Computed values

A neutral vacant Th site in Pb1 Rb2 S4 Th1 [P2/m, monoclinic] (periodic cell with 32 atoms) was studied in r2SCAN+rVV10, where its calculated largest gap near E_F equals 1.990 eV and its calculated energy gap between occupied and unoccupied states equals 0.899 eV. A neutral He interstitial in AlF3 [Pm-3m] (64-atom cell) was studied in DD-r2SCANH, where its calculated largest gap near E_F equals 14.82 eV and its calculated energy gap between occupied and unoccupied states equals 14.82 eV. Experiment gives undoped AlF3 (R-3c) a band gap of 11.0 eV (approximate value). Sc5InN6 [Pmmm] was studied in TASK, where its calculated largest gap near E_F equals 1.310 eV and its calculated energy gap between occupied and unoccupied states equals 1.310 eV. Within HISS, a Ti dopant on a Hf site in Bi1 Cu1 Hf1 S4 [Imma, orthorhombic] (1 out of 4) is found to have a calculated largest gap near E_F of 1.204 eV and a calculated energy gap between occupied and unoccupied states of 1.204 eV. Al2Se3 [I41md] was studied in MS1, where its calculated largest gap near E_F equals 3.190 eV and its calculated energy gap between occupied and unoccupied states equals 3.190 eV. As measured, Al2Se3 (α) has a band gap of 3.1 eV. Within r2SCAN0, gamma-InSe is found to have a calculated largest gap near E_F of 2.027 eV and a calculated energy gap between occupied and unoccupied states of 2.027 eV. In experiments on it, the band gap is 1.26 eV (γ, single crystal, 300 K, direct). A two-dimensional (2D) nanosheet of Si1 Te3 Y1 was studied in DFT (PBEsol), where its calculated largest gap near E_F equals 0.831 eV and its calculated energy gap between occupied and unoccupied states equals 0.831 eV. A neutral vacant Sc site (site 2 of 2) in Lu1 O6 Sc2 Y1 [R3, rhombohedral] (periodic cell with 40 atoms) was studied in r2SCAN+D3(BJ), where its calculated largest gap near E_F equals 4.100 eV and its calculated energy gap between occupied and unoccupied states equals 0.540 eV. A Br dopant on a S site in In2 S3 [R3̄c, rhombohedral] (1 out of 18) was studied in HSE06 hybrid DFT, where its calculated largest gap near E_F equals 1.108 eV and its calculated energy gap between occupied and unoccupied states equals 0.000 eV. Measurements on undoped In2 S3 (I41/amd) find a band gap of 2.1 eV. Ba1 Cu1 P3 Si2 [P2₁/m, monoclinic] was studied in PBEsol+D3(BJ), where its calculated largest gap near E_F equals 0.491 eV and its calculated energy gap between occupied and unoccupied states equals 0.491 eV. Within DFT-LDA, a neutral vacant Ga site in Ga2 Te5 [C2/m, monoclinic] (periodic cell with 35 atoms) is found to have a calculated largest gap near E_F of 0.235 eV and a calculated energy gap between occupied and unoccupied states of 0.000 eV. In experiments on Ga2 Te5 (I4/m), the smallest direct gap is 1.36 eV (film, optical absorption corrected for scattering). Within r2SCAN+rVV10, a Li dopant on a Cd site (site 2 of 3) in ordered Cd₀.₇₅Hg₀.₂₅S [Pm, monoclinic] (1 out of 12) is found to have a calculated largest gap near E_F of 1.192 eV and a calculated energy gap between occupied and unoccupied states of 0.000 eV. Within r2SCAN+rVV10, a Cu dopant on a Sn site in Pb2 Se2 Sn1 Te1 [P3m1, trigonal] (1 out of 4) is found to have a calculated largest gap near E_F of 0.248 eV and a calculated energy gap between occupied and unoccupied states of 0.000 eV. Within HSE06 hybrid DFT, a neutral vacant H site (1-fold site) in Cu2 F2 H3 K1 O8 P2 [C2/m, monoclinic] (periodic cell with 36 atoms) (remark: doubtful) is found to have a calculated largest gap near E_F of 1.915 eV. A Ti dopant on a vanadium site in F1 O4 P1 V1 [C2/c, monoclinic] (1 out of 4) was studied in DFT (PBEsol), where its calculated largest gap near E_F equals 1.712 eV and its calculated energy gap between occupied and unoccupied states equals 0.039 eV. A neutral As-on-P antisite defect in Al5 As1 P2 Sb2 [Imm2, orthorhombic] (periodic cell with 70 atoms) was studied in B3PW91, where its calculated largest gap near E_F equals 1.828 eV and its calculated energy gap between occupied and unoccupied states equals 1.828 eV. Cs2ZrBr5I [I4mm] was studied in SCAN+rVV10, where its calculated largest gap near E_F equals 2.629 eV and its calculated energy gap between occupied and unoccupied states equals 2.629 eV. Within HSE06 hybrid DFT, a Se dopant on a P site (next to 2 Al and 2 In) in Al2 In1 P2 Sb1 [Cm, monoclinic] (25% Se-doped) is found to have a calculated largest gap near E_F of 1.514 eV and a calculated energy gap between occupied and unoccupied states of 0.000 eV. Within DD-RSH-CAM, a Sb dopant on a Mg site in Cl4 K1 Mg1 Rb1 [I4mm, tetragonal] (1 out of 5) (remark: doubtful) is found to have a calculated largest gap near E_F of 4.027 eV. Within vdW-DF-cx, Cd1 Pb2 S5 Sn2 [C2/m, monoclinic] is found to have a calculated largest gap near E_F of 0.308 eV and a calculated energy gap between occupied and unoccupied states of 0.308 eV. Within HSE06 hybrid DFT, an As dopant on a Si site in Ba3 O1 Si1 [Imma, orthorhombic] (1 out of 6) is found to have a calculated largest gap near E_F of 0.395 eV and a calculated energy gap between occupied and unoccupied states of 0.000 eV. Experimentally, undoped Ba3 O1 Si1 (orthorhombic inverse perovskite, Pnma) has a band gap of 0.62 eV (ceramic, 300 K, diffuse reflectance). CuC2N3 [Cmcm] was studied in DSH, where its calculated largest gap near E_F equals 4.710 eV and its calculated energy gap between occupied and unoccupied states equals 4.710 eV. A Ti dopant on a Ge site in hexagonal GeSb₄Te₇ (1 out of 4) was studied in PBE0 (remark: doubtful: the moment doesn't fit the electron count, so bands are partly filled on this k-mesh), where its calculated largest gap near E_F equals 0.460 eV, its calculated energy gap between occupied and unoccupied states equals 0.000 eV, its total magnetic moment per cell equals 1.5 μB and its maximum site-projected spin moment equals 1.001 μB. Measurements on GeSb4Te7 (amorphous) find an optical gap of 0.5 eV (film, optical transmission). Within RS-DDH, a neutral In-on-Sc antisite defect (site 1 of 4) in Al2 In1 N7 Sc4 [Cm, monoclinic] (periodic cell with 42 atoms) is found to have a calculated largest gap near E_F of 2.172 eV and a calculated energy gap between occupied and unoccupied states of 2.172 eV.